DFT results

## PSF3 (#31), at 4 GPa
DD-r²SCANH results
computed direct band gap: 8.500 eV

## ordered GeS0.5Te0.5 (#38)
HSE06 hybrid DFT results
computed E_gap: 0.41 eV

## PtPd2Cu9 (#123)
DFT (PBEsol) results
volume per atom: 12.3 Å^3/atom

## Ta4SnC2Se (#187), uniaxially strained by +3% along [1-100]
r2SCAN meta-GGA results
volume per atom: 15.5 Å^3/atom

## Sr2CoWO6 (#87)
r2SCAN meta-GGA results
maximum local spin moment: 2.677 μB
measured: Sr2CoWO6 (P21/c): ordered moment 2.35 μB (powder, for Co, 4 K, neutron diffraction)

## Mg3Cd2ZnS6 (#156)
DFT (PBEsol) results
remark: without LO-TO splitting
highest phonon wavenumber at q = 0 (without LO–TO splitting): 389 cm^-1

## Li2PdBr6 (R-3)
r²SCAN+D3(BJ) results
volume per atom: 24.7 Å^3/atom

## Sc2GeO5 (#15), uniaxially strained by -1% along [010]
DFT (PBEsol) results
average electron effective mass: 0.84 m_e

## Co2Ga2Ge (P-3m1)
r2SCAN meta-GGA results
unit cell dimension a: 3.952 Å
c-axis length: 4.908 Å
density ρ: 8.253 g cm⁻³
average nearest-neighbor distance: 2.402 Å

## Ga2TaSbO8 (#65), at 6 GPa
HSE06 hybrid DFT results
volume per atom: 10.6 Å^3/atom

## Ba3Ga2Ge2 (#71)
HSE06 hybrid DFT results
E_f: -0.62 eV/atom

## TiSSe (#24), uniaxially strained by -1% along [010]
HSE06 hybrid DFT results
computed E_gap: 1.66 eV

## V2Cr3 (#139), biaxially strained by -1% in the (001) plane
DFT (PBEsol) results
volume per atom: 11.6 Å^3/atom

## Na2H2Te (#15)
GW (G0W0 from r²SCAN) results
computed E_gap: 4.70 eV

## C4H5ClN2O4 (#14), at 3 GPa
rVV10 results
remark: doubtful
hole effective mass (harmonic mean over directions): 7.498 m_e

## Fe2Al2Si (#164)
MACE-MPA-0 (machine-learned potential) results
K0: 142 GPa